Calculations on TlSe-type In0.5Ga0.5Se (space group I4/mcm) ((110) in-plane biaxial strain of +1.5%) with LDA yield an energy difference ΔE with respect to the unstrained lattice of 2.576 meV/atom and an average in-plane stress (tensile positive) of 1.126 GPa.
With PBEsol, we obtain for InTaSe4 (space group Cmmm) (on the lattice of BiTaSe4) an average nearest-neighbour interatomic distance of 2.634 Å and an average nearest-neighbor distance at the 6-coordinate In site of 2.799 Å.
Calculations on an atomically thin sheet of TaTeSe (uniaxial strain εyy = +2.4%, y in-plane and ⊥ shortest lattice vector) with r²SCAN yield an a-axis lattice constant of 3.559 Å, a lattice parameter b of 6.342 Å, an average nearest-neighbour interatomic distance of 2.667 Å, a thickness between the outermost atoms of 3.789 Å, a shortest bond length from Ta to its first coordination sphere of 2.596 Å and a d_max from Ta to its first coordination shell of 2.834 Å.
With PBEsol, we obtain for hexagonal WO3 (space group P6/mmm) ((10-10) in-plane biaxial strain of -1%) a cell parameter along the c axis of 3.770 Å, a crystal density of 6.498 g cm⁻³, an average nearest-neighbour interatomic distance of 1.893 Å, a shortest bond length from O to its first coordination sphere of 1.885 Å, a d_max from O to its first coordination shell of 1.907 Å and an out-of-plane strain normal to (10-10) of 0.326 %. Measurements on unstrained WO3 (P6/mmm) find a = 7.298, c = 3.899 Å (powder, diffraction). Measurements on unstrained WO3 (monoclinic, P21/c) find a density of 7.2 g/cm³.
Calculations on β-Si3N4 (space group P63/m) ((0001) in-plane biaxial strain of +0.8%) with HSE06 yield a calculated min. direct gap of 6.065 eV. When unstrained Si3N4 (γ, spinel, Fd-3m) is measured, the band gap is 5.05 eV.
Calculations on ordered Mg0.2Zn0.8O (space group I-4m2) (under uniaxial strain of -0.75% in the [001] direction) with PBEsol yield an average volume per atom of 12 Å3/atom.
With WC, we obtain for AlGa5N6 (space group Cm) a harmonic mean of the directional hole effective masses of 0.466 m_e.
With PET-MAD-S 1.6+D3(BJ) (machine-learned potential), we obtain for zircon-type YAsO4 (space group I41/amd) (under uniaxial strain of +0.8% in the [100] direction) an energy difference ΔE with respect to the unstrained lattice of 0.576 meV/atom and a uniaxial stress (tension positive) of 1.733 GPa.